First-principles data

formula	space group	system	measured	theory	remark	result
L12 ScIn₃	-	-	a = 4.477 Å (Cu3Au type)	DFT (PBEsol)	-	lattice parameter a 4.455 Å; calculated density 7.312 g/cm3; ⟨dNN⟩ 3.150 Å; shortest center-to-vertex distance in the In coordination polyhedron 3.150 Å; largest In–ligand distance in the first coordination shell 3.150 Å
LiMg₂Mn₃O₈	R3m	(0001) biaxial strain, ε = -1.2%	-	DFT (PBEsol)	doubtful: the average over energy may be far from the value at the Fermi level itself, and can even change the other way	spin polarisation in the vicinity of the Fermi level -91.71 %
ThCr2Si2-type BaRu₂As₂	-	-	-	DFT (PBE)	-	DOS within ~0.2 eV of EF 0.362 states/eV per atom
TiPd4AuZn2	R-3m	-	-	PET-MAD-S 1.6 (machine-learned potential)	-	E_form -0.50 eV atom⁻¹
VNiGeSi	Pm	-	-	DFT (PBEsol)	-	cell volume per atom 13.5 Å³/atom
Pb2SnHfO6	P4mm	-	-	DFT (PBE)	-	hole effective mass mh* harmonically averaged over directions 0.694 m_0
cotunnite HfO₂	-	P = 3 GPa	-	DFT (PBEsol)	-	me* 0.84 m_0
PdAg₂ZnAl₄	Amm2	(010) biaxial strain, ε = -0.8%	-	WC	-	average in-plane stress (tensile positive) -0.831 GPa
TaW₆Mo	P2/m	(001) biaxial strain, ε = +1%	-	DFT (PBE)	-	calculated band gap Eg 0.00 eV
MnPTe₃	C2/m	-	-	rev-vdW-DF2	-	DOS within ~0.2 eV of EF 0.754 states/eV per atom; spin polarisation in the vicinity of the Fermi level -4.52 %; highest spin moment of any atom 3.463 μB
CsSnBrCl2	P4/mmm	-	-	PET-MAD-S 1.6 (machine-learned potential)	without LO-TO splitting	highest-frequency Γ mode without LO–TO splitting 72 1/cm
K₃TeF	Pm-3m	(001) biaxial strain, ε = +1.2%	-	PBE+D3(BJ)	-	hole effective mass mh* harmonically averaged over directions 0.676 m_0; strain energy 1.414 meV/atom; average in-plane stress (tensile positive) 0.610 GPa
ZnSiN₂	R3m	-2.25% strain along [11-20], no Poisson relaxation	-	DFT (PBE)	-	calculated band gap Eg 0.79 eV
thortveitite-type Mn₂V₂O₇	-	ε_biax = +3% in the (100) plane, all other strains zero	unstrained Mn2V2O7 (alpha, triclinic, P-1): ordered moment 5.19 μB (single crystal, for Mn, 4 K, single-crystal neutron diffraction refinement)	B3LYP	-	highest spin moment of any atom 4.485 μB
fcc Cu	-	-	volume 11.81 Å³/atom (diffraction)	r2SCAN meta-GGA	-	cell volume per atom 11.5 Å³/atom
MgCl₂	P4₂/mnm	-	MgCl2 (R-3m): refractive index 1.59 (298 K)	DFT (PBE)	-	lowest zone-center optical phonon frequency (negative if imaginary) 37.51 1/cm; relative permittivity εr (electronic contribution, averaged over directions) 2.971; orientationally averaged refractive index in the long-wavelength limit 1.724; ne − no 0.009
BaMg₂Pb₂	P4/nmm	(001) biaxial strain, ε = +0.75%	unstrained BaMg2Pb2 (P4/nmm): volume 30.27 Å³/atom (diffraction)	DFT (PBEsol)	-	cell volume per atom 30.0 Å³/atom
La2FeAlO6	Fm-3m	at 12 GPa	-	DFT (PBEsol)	doubtful: the cells may be in different spin or electronic states, so their differences needn't come from the stated change	cell volume per atom 10.2 Å³/atom
rock-salt SnP	Fm-3m	-3% uniaxial strain along [001]	-	DFT (PBEsol)	-	lowest zone-center optical phonon frequency (negative if imaginary) 101.5 1/cm
Pd4Al3Pb	R3	-	-	PET-MAD-S 1.6 (machine-learned potential)	-	bulk elastic modulus 127 GPa
Ga₂SeS	P-6m2	P = 2 GPa	-	PBE+D3(BJ)	-	cell volume per atom 21.8 Å³/atom
KNaMnF₄	I4mm	-	-	r2SCAN meta-GGA	-	total magnetic moment per atom 0.00 μ_B/atom
ScGaN₂	R-3m	(10-10) biaxial strain, ε = +0.5%	-	PET-OMat-S (machine-learned potential)	-	strain energy 0.503 meV/atom; average in-plane stress (tensile positive) 1.510 GPa
In4AsPN2	P-42m	-	-	DFT (PBEsol)	-	Voigt–Reuss–Hill shear modulus 31.09 GPa; modulus of elasticity (Hill average) 83.33 GPa; C11 119.5 GPa; C12 71.59 GPa; C13 72.82 GPa; C33 109.1 GPa